Simulation summary

Formula	Symmetry	Case	measured	Functional	Remark	Largest spin moment on one atom [μB]
KMnF₃	-	(100)-oriented slab, thickness ~9 Å, Br replacing the outermost F atoms	-	HSE12	-	4.460
Rb₂VMnF₆	Fm3̄m, No. 225	-	-	N12	-	4.418
Na₂MnGeO₄	Pc, No. 7	-	-	r2SCAN+rVV10	-	4.173
Cu₃P₂O₈	R3, No. 146	-	Cu3P2O8 (P-1): ordered moment = 0.68 μB (for Cu)	PBEsol+U	not the ground state	0.711
LiMnSb	P4/nmm	-	-	HLE16	-	4.423
La₃CoGaS₇	P6₃, No. 173	-	-	AM05	doubtful: the moment doesn't fit the electron count, so bands are partly filled on this k-mesh	2.199
(100) Pb₂HfRuO₆ surface	I4/m, No. 87	11.3-Å-thick slab	-	DFT-HSE06	-	1.313
Ba2Mn2As2O	C2/m	-	-	DFT-r2SCAN	-	3.820
SrCu₂B₂O₆	I4/mcm, No. 140	-	-	DFT-r2SCAN	not the ground state	0.671
BaCoTaO₅	C2/c, No. 15	-	-	HSE03	-	3.030
CuV₂O₆	P1̄, No. 2	-	ordered moment = 0.7 μB (triclinic, for Cu, 0 K, powder neutron diffraction with NMR extrapolation)	WC	-	0.522
hexagonal InGaO₃	P6₃/mmc, No. 194	substitutional Re on the Ga site, 1 out of 6	-	DFT-r2SCAN	-	3.018